First-principles data

Formula, Symmetry, Case, lab value, Method, Remark, Result
LiS₂Sb, "Pnma, #62", -, -, r²SCAN+D3(BJ), -, calculated band-gap energy 1.97 eV
LiHg2BSe4, I-4, +3% biaxial strain in the (001) plane, -, PBE0, -, calculated band-gap energy 1.97 eV
CuTi₂W, "Fm3̄m, #225", -, -, EAM (force field), without LO-TO splitting, highest-frequency Γ mode without LO–TO splitting 241 cm-1
B₃N₂P, "I4̄m2, #119", external pressure of 9 GPa, -, SCAN, -, cell volume per atom 7.4 Å³/atom
BaSrHgSb2, Cmc21, -, -, r²SCAN0+SOC, -, calculated Eg (direct) 1.127 eV
Cl₆Fr₂GaTl, "Fm3̄m, #225", fixed Fr₂TlInCl₆ cell, -, PBEsol+SOC, without LO-TO splitting, highest-frequency Γ mode without LO–TO splitting 261 cm-1
Cu₄PdSr, "F4̄3m, #216", -, -, MS0, -, cell volume per atom 15.2 Å³/atom
MgS₃Se₃Zn₅, "P3m1, #156", +1.2% isotropic strain within the (0001) plane, -, MACE-MPA-0 (machine-learned potential), -, strain energy per atom 2.369 meV per atom; average in-plane stress (tensile positive) 1.379 GPa
AlInN₂, "R3̄m, #166", external pressure of 12 GPa, -, DFT-PBEsol, doubtful, average κL at 300 K 21.10 W/(m·K); κph ∥ c at 300 K 20.54 W/(m·K); directionally averaged lattice thermal conductivity at 300 K without isotope scattering 21.14 W/(m·K)
SrNiCuZn, R3m, -, -, DFT-r2SCAN, -, calculated band-gap energy 0.00 eV
Pb₃Pt₂Se₂Te₃, "R3m, #160", -, -, vdW-DF-cx, -, ΔHf -0.28 eV atom⁻¹
HgS₂Se₂Zn₃, "Pm, #6", -, -, DFT (LDA), -, CBM effective mass 0.09 m0
As₃In₈P₄Sb, "P3m1, #156", -, -, GFN1-xTB (tight binding), without LO-TO splitting, highest-frequency Γ mode without LO–TO splitting 349 cm-1
CdS₂Zn, "R3m, #160", under +1.5% shear between [0001] and [112̄0], -, DFT-r2SCAN, without LO-TO splitting, highest-frequency Γ mode without LO–TO splitting 338 cm-1
SiC, Imm2, -, "SiC (51-layer polytype, R3m): volume = 10.34 Å³/atom (diffraction)", DFT-r2SCAN, -, cell volume per atom 10.9 Å³/atom
Cu₂ScY, "Fm3̄m, #225", -, -, DFT-PBEsol, -, K0 87 GPa
TeSe3O12, P2, +1.5% shear strain between [001] and [010], -, RS-DDH+SOC, -, calculated Eg (direct) 3.370 eV
SrGe2Cl6, C2/m, -, -, r²SCAN+rVV10, without LO-TO splitting, highest-frequency Γ mode without LO–TO splitting 263 cm-1
CoRuV₆, "Pm3̄, #200", -, -, optB86b-vdW, -, density of states N(E) averaged over approximately EF ± 0.2 eV 0.892 states/eV per atom
Cu₂PbS₄Zn, "I4̄2m, #121", -, -, DFT-r2SCAN, without LO-TO splitting, highest-frequency Γ mode without LO–TO splitting 315 cm-1
K3Tl2InI6, Cm, -, -, SevenNet-l3i5 (machine-learned potential), -, Voigt–Reuss–Hill shear modulus 4.39 GPa; E_VRH 11.88 GPa; highest phonon frequency at q = 0 for the cell used in the calculation 109.2 cm-1; alloy formation enthalpy from the R3m parent compounds KTlI₂ and KInI₂ -0.937 meV per atom; VRH Poisson's ratio 0.354; polycrystalline P-wave velocity 2.137 km/s
YCuAg3Zn2, Fmm2, -, -, r²SCAN+rVV10, -, ΔHf -0.18 eV atom⁻¹
Hg₂Te₅Zn₃, "R3m, #160", fixed Cd₃Hg₂Te₅ cell, -, DFT-HSE06, -, calculated Eg (direct) 0.546 eV
Ag₂Cs₂Te₄Ti, "C222, #21", -, -, MACE-MPA-0 (machine-learned potential), -, Voigt–Reuss–Hill shear modulus 8.03 GPa; E_VRH 20.27 GPa; VRH Poisson's ratio 0.262; polycrystalline P-wave velocity 2.206 km/s; transverse elastic wave velocity in the polycrystal 1.253 km/s; Debye characteristic temperature from elastic data 123.9 K